{"formula": "MgPb2HgTe4", "sg": "P2/m", "xc": "vdW-DF3-opt1", "remark": "doubtful: it includes the strain energy of another functional's geometry", "ΔHf [eV atom⁻¹]": -0.4}
{"formula": "indium orthoarsenate", "sg": "No. 88", "xc": "mBJ", "remark": "doubtful", "harmonic average of the effective mass of holes over crystal directions [m0]": 3.474}
{"formula": "V5Al", "sg": "No. 65", "xc": "DFT-PBEsol", "remark": "without LO-TO splitting", "highest Γ-point phonon frequency [cm-1]": 390}
{"formula": "roquesite (copper indium disulfide)", "case": "at 3 GPa", "measured": "CuInS2 (I-42d) at ambient pressure: band gap = 1.5 eV (optical absorption and thermoreflectance)", "xc": "vdW-DF", "computed minimum direct energy gap [eV]": 0.502}
{"formula": "SrLuCo4Ge4", "sg": "Cmmm", "xc": "DFT (r2SCAN)", "ΔHf [eV atom⁻¹]": -0.4}
{"formula": "Ca4Pt", "sg": "No. 10", "xc": "PET-OMat-S (machine-learned potential)", "mean atomic volume [Å3/atom]": 37}
{"formula": "CsTl2BiF6", "sg": "No. 146", "xc": "r2SCAN+rVV10", "mean atomic volume [Å3/atom]": 21}
{"formula": "Sr4CdPbP2As2", "sg": "No. 6", "xc": "DFT (r2SCAN)", "remark": "without LO-TO splitting", "highest Γ-point phonon frequency [cm-1]": 305}
{"formula": "CsH2N", "sg": "No. 1", "xc": "PET-OMAD-S (machine-learned potential)", "mean atomic volume [Å3/atom]": 19}
{"formula": "In2IClBr4", "sg": "No. 1", "xc": "B1WC", "computed band gap [eV]": 3.4}
{"formula": "YAu2Ge2", "sg": "No. 139", "case": "at 3 GPa", "xc": "DFT (LDA)", "electronic density of states near the Fermi level (within about 0.2 eV) [states/eV per atom]": 0.240}
{"formula": "Ti2Se3", "sg": "No. 167", "xc": "PBEsol+SOC", "computed band gap [eV]": 0.0}
{"formula": "Sn2TiS2Se4", "sg": "No. 164", "case": "+1.5% (0001) biaxial strain", "xc": "rVV10", "frequency of the lowest Γ-point optical mode (negative values denote imaginary frequencies) [cm-1]": -150.9}
{"formula": "scandium sesquiselenide", "sg": "No. 11", "xc": "SCAN", "remark": "doubtful: it includes the strain energy of another functional's geometry", "ΔHf [eV atom⁻¹]": -1.9}
{"formula": "CsZnTlH4", "sg": "I4mm", "xc": "hybrid DFT (HSE06)", "remark": "without LO-TO splitting", "highest Γ-point phonon frequency [cm-1]": 1415}
{"formula": "Ge3Si11", "sg": "R3m", "xc": "PET-OMat-S (machine-learned potential)", "compression modulus [GPa]": 81}